Calculated properties

We ran rev-vdW-DF2 on ordered MoSe0.5Te1.5 (P3m1) (uniaxial strain ∥ [0001]: -0.8%) and found that its V/N is 23.9 Å³/atom. When fcc Ca (uniaxial strain ∥ [001]: -3%) is calculated with PBE, the V/N is 42.1 Å³/atom. As measured, unstrained Ca (Fm-3m) has a volume of 43.34 Å³/atom (diffraction). We ran PBE+D3(BJ) on In2SeS (Cm) and found that its V/N is 27.7 Å³/atom. We ran SevenNet-l3i5 (machine-learned potential) on rock salt ZnO (under biaxial strain of -2% in the (110) plane) and found that its V/N is 10.0 Å³/atom. When unstrained ZnO (P63mc) is measured, the volume is 11.90 Å³/atom (293 K, diffraction). We ran PBE on MoPt2-type VPt2 (Immm) (under biaxial strain of +1.2% in the (100) plane) and found that its V/N is 15.0 Å³/atom. As measured, unstrained VPt2 (Immm) has a volume of 14.39 Å³/atom (diffraction). We ran PBEsol on FeSeS (Pmn21) (under biaxial strain of +1.2% in the (100) plane) and found that its V/N is 14.8 Å³/atom. We ran LDA on Al4Zr2C5 (R-3m) and found that its V/N is 11.5 Å³/atom. When Al4Zr2C5 (R3m) is measured, the volume is 11.86 Å³/atom (diffraction). When cubic perovskite SrSnO3 (uniaxial strain ∥ [001]: -2%) is calculated with PET-MAD-S 1.6+D3(BJ) (machine-learned potential), the V/N is 13.1 Å³/atom. In the lab, unstrained SrSnO3 (Pnma) shows a volume of 13.07 Å³/atom (diffraction). We ran r2SCAN on Sc3C2I (P-3m1) and found that its V/N is 17.1 Å³/atom. When TaWCN (R3m) is calculated with SevenNet-0 (machine-learned potential), the V/N is 11.0 Å³/atom. We ran rVV10 on Ti2CCl2 (P-3m1) and found that its V/N is 15.8 Å³/atom. We ran PET-MAD-S 1.6 (machine-learned potential) on scheelite NaReO4 and found that its V/N is 13.7 Å³/atom. When CoFe2O4 (Fd-3m) (at 10 GPa) is calculated with PBEsol, the V/N is 9.0 Å³/atom. We ran SevenNet-0 (machine-learned potential) on FePtNi2 (P2/m) and found that its V/N is 12.4 Å³/atom. We ran PBE on Ca3TiCAs2 (P-6m2) (at 1 GPa) (remark: not the ground state) and found that its V/N is 22.8 Å³/atom. When ZnSnO3 (R3m) is calculated with r2SCAN+rVV10, the V/N is 11.7 Å³/atom.